First-principles data

## Ga1 In1 N3 Sc1 (P3m1), Hg(Ga), substituted fraction x = 1/4
SevenNet-0 (machine-learned potential) results
substitution energy E_sub: 3.5 eV

## Al2 Mo1 (Cmmm), Cd(Al) (site 2 of 3), substituted fraction x = 1/36
DFT (r2SCAN) results
lattice parameter a: 4.014 Å
unit-cell parameter b: 12.22 Å
cell length c: 3.698 Å
mean dopant–neighbour distance over the 12 closest atoms: 2.813 Å
ΔV_atom/V_atom: 0.642 %

## Cd6 S5 Se1 (P3m1), Li(i)^0, 36-atom simulation cell, with respect to the elemental phases
DFT-PBEsol results
defect formation energy: -0.1 eV

## Cu1 Sn4(110) (Ccce), t_film = 8.3 Å
revPBE results
E_vac − EF: 3.9 eV

## ordered Si1.5Ge0.5C(100) (Imm2), t_film = 4.8 Å
DFT (r2SCAN) results
E_vac − EF: 5.3 eV

## ordered In0.5Ga0.5S0.5Se0.5 (R3m), free-standing 2D crystal, 2L
PBE+D3(BJ) results
mean nearest-neighbour distance: 2.508 Å
out-of-plane distance between the outermost atoms: 13.04 Å
mean interlayer distance: 8.023 Å

## ordered GeSe1.5S0.5 (P1)
DFT-PBEsol results
remark: doubtful: the cell and its end members may not have kept one structure
formation energy referenced to the Fdd2 phases of GeSe2 and GeS2: 0.998 meV/atom

## O3 Pb1 Se1(001) (P21/m), t_film = 12.8 Å
DFT (r2SCAN) results
surface energy γ: 0.2 J/m^2

## ordered Sn0.5Ge0.5O2 (Pmn21)
DFT-PBE results
lattice parameter a: 3.082 Å
unit-cell parameter b: 9.332 Å
cell length c: 4.630 Å

## CuO (P42/mmc), (101) surface, 12.6 Å film
DFT (r2SCAN) results
density of states within about 0.2 eV of the Fermi energy: 0.583 states/eV per atom

## Ga3PAsSb (P3m1), neutral P vacancy, 24-atom cell, from the pure elements
SevenNet-0 (machine-learned potential) results
defect formation energy: 1.5 eV

## Ga1 N1
PET-MAD-S 1.6+D3(BJ) (machine-learned potential) results
volume per atom: 11 Å3/atom
experiment: volume 11.52 Å³/atom (diffraction)

## Ga1 P1(110), t_film = 15.4 Å
DFT (LDA) results
EA: 4.4 eV
experiment: electron affinity 3.74 eV ((110) face, photoemission ionisation energy less the band gap)

## Al2 B1 In1 P2 Sb2 (Pmm2)
DFT-PBEsol results
formation energy referenced to the Pmm2 phases of InBAl2Sb4 and InBAl2P4: 107.6 meV/atom

## ordered LiTa0.5Nb0.5O3(11-20) (R-3), t_film = 5.2 Å
vdW-DF-C09 results
EA: 3.5 eV

## ordered AlAs0.5P0.5(010) (Pmc21), t_film = 6.8 Å
PBE+D3(BJ) results
EA: 3.8 eV